Computed values

Crystal  Symmetry  System  Functional  Remark  Volume per atom [Å3/atom]  experimental value
HfZr2VN4  P3m1  -  GGA-PBEsol  -  10.9  -
Ag3CuSi2Se6  P1  at 1.5 GPa  HSE  -  23.3  -
InB3As4  R3m  at 10 GPa  SCAN+rVV10  -  15.1  -
Ti2NbSi2  P4/mbm  +1.5% uniaxial strain along [110]  r²SCAN  -  15.4  -
Cu2Pt2AsPS4  Cm  at 12 GPa  r2SCAN+SOC  -  15.7  -
full-Heusler AlFe2Ta  -  +1.6% biaxial strain in the (110) plane  PET-OMat-S (machine-learned potential)  -  13.1  -
Pt2BaP4  Immm  -  PET-OMat-S (machine-learned potential)  -  20.3  -
ordered BeSn0.5Si0.5As2  I-4  -  PET-MAD-S 1.6+D3(BJ) (machine-learned potential)  -  20.2  -
ZnCo3Ca2  R-3m  -  HSE  doubtful  18.6  -
NiMoHfSi2  I-4m2  -  rVV10  -  15.4  -
Mg2CaCs2S4  C2/m  -  r²SCAN  -  28.4  -
tetragonal MoZnSr2O6  -  -  r2SCAN+D3(BJ)  -  12.3  volume 12.46 Å³/atom (diffraction)